Simulation summary

r2SCAN predicts that ZnPd4Sr2Si3 [P-4m2] has a lattice constant a of 4.355 Å and a cell length c of 9.883 Å.
HSE06 gives CrW2TaN4 [P1] a density of electronic states g(E) within roughly 0.4 eV on either side of the Fermi level of 0.203 states/eV per atom and a maximum local spin moment of 2.616 μB.
PBEsol gives Sn2PbSe2Te [P3m1] a shear modulus (VRH average) of 30.57 GPa, an E_Hill of 76.51 GPa, an elastic stiffness constant C11 of 91.16 GPa, an elastic stiffness constant C12 of 25.00 GPa, an elastic stiffness constant C13 of 39.19 GPa and an elastic stiffness constant C33 of 72.60 GPa.
PBEsol predicts that neutral silicon on the tin site (Si_{Sn}) (next to 1 C) in Sn2Si4C3Ge3 [Pm] (24-atom supercell, referenced to the pure elements) has a ΔEf of -0.83 eV.
HSE06 gives Cl substituting for Se in HfGeSe [P4/nmm] (1 in 16) (remark: doubtful: it includes the strain energy of another functional's geometry) a substitution energy E_sub of 1.04 eV.
PET-MAD-S 1.6 (machine-learned potential) gives Zn3Cu4 [C2/m] a cell volume per atom of 12.3 A^3/atom.
MACE-MPA-0 (machine-learned potential) gives Mn2ZrP2 [I4/mmm] (remark: doubtful: it relaxed to a cell whose proportions differ from the given one's by over 8%) a bulk modulus B of 158 GPa.
PET-OMAD-S (machine-learned potential) gives Hf substituting for Sb in Cu3SbSe4 [I-42m] (1 in 4) a substitution energy E_sub of -2.46 eV.
HSE06 gives Ru3MoV2(1 0 1) surface [P4/mmm] (film thickness 11.1 Å) a computed energy gap of 0.00 eV.
PBEsol predicts that Fe3Y2Si(10-10) surface [P63/mmc] (film thickness 13.2 Å) (remark: doubtful: the result may have an error that comes from the set-up or the analysis) has a maximum local spin moment of 2.081 μB.
r2SCAN+D4 predicts that LaLuO2(11-20) surface [R-3m] (film thickness 5.1 Å) has a surface energy per unit area of 1.69 J/m2.
PBEsol predicts that Ti4TaC5(0 0 1) surface [I4/m] (film thickness 8.7 Å) has a surface energy per unit area of 1.89 J/m2.
PBEsol+DMFT predicts that chromium-site nickel (Ni_{Cr}) (site 3 of 4) in Cr3TlSe5 [P-1] (substituted fraction x = 1/12) has a maximum dynamically screened moment of a d shell in the paramagnetic state of 3.141 μB and a largest instantaneous d-electron local moment of 3.376 μB.
MS-PBEl predicts that Ga2Ag3(10-11) surface [R-3] (film thickness 12.0 Å) has a WF of 4.23 eV.
PBEsol predicts that the (010) surface of Nb2Co3Ag [Ama2] (12.4 Å film) has a surface energy per unit area of 2.35 J/m2.
SCAN+rVV10 gives zinc-site ruthenium (Ru_{Zn}) in chalcopyrite-type zinc silicon phosphide (x_Ru = 10%) a computed largest Eg near the Fermi energy of 0.463 eV and a computed ε(lowest unoccupied) − ε(highest occupied) of 0.447 eV. In the lab, ZnSiP2 (chalcopyrite, I-42d) shows a band gap of 2.1 eV (earlier experiments on single crystals).
r2SCAN predicts that O substituting for B in AlB2-type TiB2 [P6/mmm] (1 in 16) has a substitution energy E_sub of 2.78 eV.
r2SCAN gives cobalt-site tin (Sn_{Co}) in AlCo2Si2 [P-3m1] (substituted fraction x = 1/12) a lattice constant a of 3.976 Å, a cell length c of 4.627 Å, an average distance from the dopant site to its 11 nearest neighbors of 2.692 Å and a change in average atomic volume of 5.296 %.
HISS gives IrY2LaO7 [Cmcm] a maximum local spin moment of 1.159 μB.
r2SCAN+rVV10 gives a freestanding sheet of SnSr2I6 [C2/m] (number of layers: 1) an electron effective mass of 0.50 m₀.
vdW-DF2 gives VNbB2 [Pm] a computed energy gap of 0.00 eV.
r2SCAN predicts that magnesium-site lead (Pb_{Mg}) (next to 12 Mg) in AuMg7 [Fm-3m] (substituted fraction x = 1/56) (remark: doubtful) has a density of electronic states g(E) within roughly 0.4 eV on either side of the Fermi level of 0.433 states/eV per atom.
PET-MAD-S 1.6 (machine-learned potential) gives ordered MoReS2.5TeSe0.5 [Pm] (remark: doubtful: it includes the strain energy of another functional's geometry) a formation enthalpy of -0.49 eV per atom.
vdW-DF-C09 gives Lu substituting for In (6-fold site) in In3Se4 [R-3m] (1 in 12) (remark: doubtful: it includes the strain energy of another functional's geometry) a substitution energy E_sub of -2.54 eV.
r2SCAN+rVV10 gives bismuth-site nickel (Ni_{Bi}) (site 2 of 2) in triclinic bismuth tantalate (x_Ni = 12.5%) a M_tot per cell of 1 μB and a maximum local spin moment of 0.775 μB.
r2SCAN gives a (110) slab of MnTlCs2Cl6 (≈8-Å-thick layer, indices in the ordered crystal's lattice basis) a net spin moment of 0.40 μ_B/atom.
WC gives BiCuRb5Sb [R3m] a computed energy gap of 0.35 eV.
r2SCAN gives Ir substituting for Y in Y2C3N6 [P-1] (1 in 6) a lattice constant a of 3.660 Å, a lattice parameter b of 5.188 Å, a cell length c of 7.498 Å and a change in average atomic volume of -2.681 %.
rev-vdW-DF2 predicts that a neutral sulfur vacancy (V_{S}) (site 2 of 3) in ordered PtS1.5Se0.5 [Pm] (24-atom supercell, referenced to the pure elements) has a ΔEf of 2.05 eV.
PBEsol gives the (110) surface of V5W4Cr [P4/mmm] (4.3 Å film) a WF of 4.75 eV.
r2SCAN predicts that MgBaGe [Pnma] (remark: doubtful: the gap is so narrow that the bands may be inverted) has a directionally averaged hole effective mass (harmonic mean) of 0.200 m₀.
r2SCAN predicts that neutral ruthenium on the titanium site (Ru_{Ti}) (site 3 of 4) in Cu2Ru3TaTi4 [Cm] (30-atom simulation cell) has an average outward displacement of the defect's nearest neighbors of 0.154 Å and a maximum atomic displacement in the host lattice of 0.289 Å.